When tetragonal Sr₂RuSnO₆ in I4/m (+1.6% (001) biaxial strain) is calculated with PBEsol, the strain normal to the (001) plane is -1.079 %.
When wurtzite SiGe in P63mc (+1% biaxial strain in the (0001) plane) is calculated with LDA (remark: without LO-TO splitting), the highest zone-center phonon frequency is 405 cm-1. Experiment gives Si0.5Ge0.5 (diamond-type random alloy, Fd-3m) a highest zone-centre phonon of 490 cm⁻¹ (film, 300 K, Raman scattering).